formula & symmetry & case & experiment & method & remark & result \\
\hline
Hf2ZrScNb4 & Cm, no. 8 & - & - & r2SCAN & - & density of states within about 0.4 eV of the Fermi level 1.286 states/eV per atom; energy relative to the Cmm2 order with 0% unlike pairs 2.638 meV/atom \\
La4Ni8AgPtSb6 & I-42m, no. 121 & - & - & r2SCAN & - & density of states within about 0.4 eV of the Fermi level 0.597 states/eV per atom \\
La3Ni2S6 & I4/mmm, no. 139 & -2.4% biaxial strain in the (001) plane & - & HSE06 & doubtful: this method may have relaxed the cell to another structure than the given one & density of states within about 0.4 eV of the Fermi level 0.166 states/eV per atom \\
AgRu2Al3In & Amm2 & - & - & PBEsol & - & density of states within about 0.4 eV of the Fermi level 0.426 states/eV per atom \\
MnV5B8 & C2, no. 5 & -1.5% biaxial strain in the (100) plane & - & rVV10 & - & density of states within about 0.4 eV of the Fermi level 0.489 states/eV per atom \\
Ba3Mn2FeO9 & P3m1 & +1.5% biaxial strain in the (0001) plane, other dimensions held & - & PBEsol & - & density of states within about 0.4 eV of the Fermi level 0.423 states/eV per atom; spin polarisation near the Fermi level 31.83 %; largest spin moment on one atom 3.159 μB; energy relative to the unstrained cell 5.005 meV/atom; mean in-plane stress, positive in tension 4.620 GPa \\
HfTa2TiO8 & P2/m & at 7.5 GPa & - & AM05 & - & density of states within about 0.4 eV of the Fermi level 0.418 states/eV per atom; spin polarisation near the Fermi level 37.19 %; largest spin moment on one atom 0.756 μB \\
Zr2Ti5C3N4 & R3m, no. 160 & +2.4% biaxial strain in the (0001) plane & - & TASK & - & density of states within about 0.4 eV of the Fermi level 0.305 states/eV per atom \\
SrCo2GeP & Cm, no. 8 & - & - & LDA & - & density of states within about 0.4 eV of the Fermi level 0.762 states/eV per atom; largest spin moment on one atom 0.003 μB \\
Fe9Al2Pt & P-3m1, no. 164 & - & - & LDA (VWN) & - & density of states within about 0.4 eV of the Fermi level 1.070 states/eV per atom; spin polarisation near the Fermi level -25.53 %; largest spin moment on one atom 2.348 μB \\
L12 FePd3 & - & spins alternating (110) planes & FePd3 (Cu3Au type, Pm-3m): ordered moment = 2.86 μB (for Fe) & r2SCAN & - & density of states within about 0.4 eV of the Fermi level 0.876 states/eV per atom; largest spin moment on one atom 3.564 μB; energy relative to the ferromagnetic start 101.5 meV per Fe atom \\
SrCuBr4 & I4/mcm, no. 140 & - & - & LDA & - & density of states within about 0.4 eV of the Fermi level 0.521 states/eV per atom; largest spin moment on one atom 0.000 μB \\
ordered MoTaS2.5Te1.5 & P3m1, no. 156 & - & - & PBEsol+SOC & doubtful & density of states within about 0.4 eV of the Fermi level 0.430 states/eV per atom \\
Pd5Ni4 & Immm, no. 71 & no spin & - & r2SCAN & - & density of states within about 0.4 eV of the Fermi level 2.002 states/eV per atom; energy relative to the ferromagnetic start 223.3 meV per Ni atom \\
C20H20F6O4PS12 & P-1, no. 2 & at 3 GPa & - & optB86b-vdW & - & density of states within about 0.4 eV of the Fermi level 0.060 states/eV per atom \\
Ti4InP3 & P63/mmc, no. 194 & - & - & PBEsol & - & density of states within about 0.4 eV of the Fermi level 0.520 states/eV per atom; shear modulus (Hill average) 71.95 GPa; Young's modulus (Hill average) 180.4 GPa; elastic constant C11 198.7 GPa; elastic constant C12 79.32 GPa; elastic constant C13 88.12 GPa \\
Hf7Rh6 & R-3m, no. 166 & - & - & OFR2 & - & density of states within about 0.4 eV of the Fermi level 0.812 states/eV per atom \\
Bi3RuMn2O9 & C2/m, no. 12 & - & - & BEEF-vdW & - & density of states within about 0.4 eV of the Fermi level 0.323 states/eV per atom; spin polarisation near the Fermi level -1.67 %; largest spin moment on one atom 3.641 μB \\
C14 TaCo2 & P63/mmc & - & - & LAK & - & density of states within about 0.4 eV of the Fermi level 1.250 states/eV per atom \\
Zr3NbAl2C2 & P-3m1, no. 164 & P-3m1 order with 17% unlike pairs & - & WC & - & density of states within about 0.4 eV of the Fermi level 0.404 states/eV per atom \\
TiCoNiAl & P42/mmc, no. 131 & - & - & HISS & - & density of states within about 0.4 eV of the Fermi level 0.456 states/eV per atom \\
Sc4H11F & Cm, no. 8 & - & - & r²SCAN+D3(BJ) & - & density of states within about 0.4 eV of the Fermi level 0.039 states/eV per atom \\
Ba4MnCuSi6 & Fmm2, no. 42 & - & - & AM05 & not the ground state & density of states within about 0.4 eV of the Fermi level 0.554 states/eV per atom; spin polarisation near the Fermi level -25.09 %; largest spin moment on one atom 3.667 μB \\
YCo2Si2 & I4/mmm, no. 139 & - & - & PBEsol+SOC & - & density of states within about 0.4 eV of the Fermi level 0.616 states/eV per atom \\
Ti4CoCu8Al3 & P4/mmm & at 8 GPa & - & PBEsol & - & density of states within about 0.4 eV of the Fermi level 0.772 states/eV per atom; spin polarisation near the Fermi level -10.89 %; largest spin moment on one atom 1.203 μB \\
Gd3Fe5O12 & Ia-3d & - & C11 = 273.1 GPa (garnet, 298 K), C12 = 125 GPa (ultrasonic velocities) & PBEsol & doubtful: the run may have ended in a false, metastable or unconverged electronic or spin state & density of states within about 0.4 eV of the Fermi level 0.450 states/eV per atom; spin polarisation near the Fermi level -87.50 %; shear modulus (Hill average) 66.80 GPa; Young's modulus (Hill average) 177.6 GPa; elastic constant C11 267.3 GPa; elastic constant C12 125.9 GPa \\
GaAl5N5Sb & P3m1, no. 156 & - & - & BEEF-vdW & - & density of states within about 0.4 eV of the Fermi level 0.096 states/eV per atom \\
CoTi2O4 & Fd-3m, no. 227 & - & - & LDA & - & density of states within about 0.4 eV of the Fermi level 0.851 states/eV per atom; spin polarisation near the Fermi level -57.66 %; largest spin moment on one atom 2.029 μB \\
CaIrCoSi2 & C2, no. 5 & - & - & r2SCAN & - & density of states within about 0.4 eV of the Fermi level 0.378 states/eV per atom; energy relative to the I-4m2 order 2.072 meV/atom \\
Ta2Sn3S6Se4 & P3m1, no. 156 & at 1 GPa & - & PBEsol & - & density of states within about 0.4 eV of the Fermi level 0.273 states/eV per atom \\
La4Ni3PtO10 & P-1, no. 2 & -3% biaxial strain in the (001) plane, other dimensions held & - & PBEsol & - & density of states within about 0.4 eV of the Fermi level 0.185 states/eV per atom; spin polarisation near the Fermi level -23.48 %; largest spin moment on one atom 1.232 μB \\
ordered Hf0.75Zr0.25Sb0.5As0.5 & P-3m1, no. 164 & P-3m1 order with 20% unlike pairs & - & r2SCAN & - & density of states within about 0.4 eV of the Fermi level 0.272 states/eV per atom; energy relative to the P3m1 order 0.031 meV/atom \\